Calculated properties

According to PBEsol, LiVCo2 (Fm-3m) has an average volume per atom of 10.5 Å³/atom.

Experimentally, Y2O3 (Ia-3) has a volume of 14.90 Å³/atom (295 K, diffraction). At the r²SCAN level, yttrium oxide (Y2O3) (R3) shows an average volume per atom of 17.9 Å³/atom.

In the lab, Na2TeO3 (P21/c) shows a volume of 14.67 Å³/atom (diffraction). At the HSE06 level, sodium tellurite (Na2TeO3) (P21/c) shows an average volume per atom of 14.7 Å³/atom.

According to r²SCAN+rVV10, Sr2PtHg (Amm2) has an average volume per atom of 29.0 Å³/atom.

At the r²SCAN level, CuSc2TaN4 (Cm) shows an average volume per atom of 11.5 Å³/atom.

According to r²SCAN+U, DyNiPtO4 (P21/c) has an average volume per atom of 11.4 Å³/atom.

At the r²SCAN level, CoAl2Si (P212121) shows an average volume per atom of 13.4 Å³/atom.

According to r²SCAN+U, ScMoO4 (Pbcn) has an average volume per atom of 11.5 Å³/atom.

At the r²SCAN+D4 level, CdSb4S4 (P-3m1) shows an average volume per atom of 25.9 Å³/atom.

At the r²SCAN level, LaAu3C3 (Cm) shows an average volume per atom of 17.6 Å³/atom.

At the r²SCAN+rVV10 level, IrZn2Sb (P-1) shows an average volume per atom of 17.2 Å³/atom.

At the r²SCAN level, TaFeB (P-62m) shows an average volume per atom of 11.0 Å³/atom.

At the r²SCAN level, MnPdSi (Pnma) shows an average volume per atom of 14.1 Å³/atom.

According to r²SCAN, Ba2Sb2Te5 (I4/mmm) has an average volume per atom of 35.5 Å³/atom.

According to r²SCAN, Sr2Ag2O3 (Pmmn) has an average volume per atom of 16.1 Å³/atom.

At the r²SCAN+rVV10 level, ThMnSiTe (Pmmn) shows an average volume per atom of 25.6 Å³/atom.

According to r²SCAN+rVV10, InSnSiSb (Pc) has an average volume per atom of 31.4 Å³/atom.

According to r²SCAN+rVV10, PdHf2O6 (Pca21) has an average volume per atom of 11.1 Å³/atom.

At the r²SCAN+U level, LiMn2FeO4 (I-42m) shows an average volume per atom of 12.2 Å³/atom.

According to r²SCAN+rVV10, BiIrO3 (C2/c) (NSP calculation) has an average volume per atom of 13.6 Å³/atom.

According to r²SCAN+rVV10, La2MgTe4 (I212121) (no spin) has an average volume per atom of 31.6 Å³/atom.

According to r²SCAN, ScSiO2N (Pna21) has an average volume per atom of 9.3 Å³/atom.

At the r²SCAN+U level, NiMn2O6 (Pnnm) shows an average volume per atom of 9.0 Å³/atom.

According to r²SCAN, GdAlO2 (P4/mmm) has an average volume per atom of 12.5 Å³/atom.